Calculated properties

La3WO9B [No. 173], mobile holes (h⁺) by r2SCAN with spin–orbit coupling (remark: The holes are so heavy that they may hop rather than move in bands, which the calculation assumes) => S at carrier concentration 1e+18 cm⁻³ and T = 300 K 784 uV/K, S at carrier concentration 1e+19 cm⁻³ and T = 300 K 585 uV/K, S at carrier concentration 1e+20 cm⁻³ and T = 300 K 387 uV/K, S at carrier concentration 1e+21 cm⁻³ and T = 300 K 190 uV/K
SnCdSbP [No. 24], 600 K by r2SCAN+rVV10 => phonon frequency below which 50% of the heat is carried for a grain size of 100 nm 35 cm⁻¹, phonon frequency below which 90% of the heat is carried for a grain size of 100 nm 97 cm⁻¹
Sr3GaP3 [Cmce] by r2SCAN+rVV10 => atomic volume 26.4 A^3/atom [experiment: volume = 26.57 Å³/atom (200 K, diffraction)]
Al2SeO6 [No. 58], n-type conduction by HSE06 with spin–orbit coupling => S at carrier concentration 1e+18 cm⁻³ and T = 300 K -443 uV/K, S at carrier concentration 1e+19 cm⁻³ and T = 300 K -250 uV/K, S at carrier concentration 1e+20 cm⁻³ and T = 300 K -90 uV/K, S at carrier concentration 1e+21 cm⁻³ and T = 300 K -73 uV/K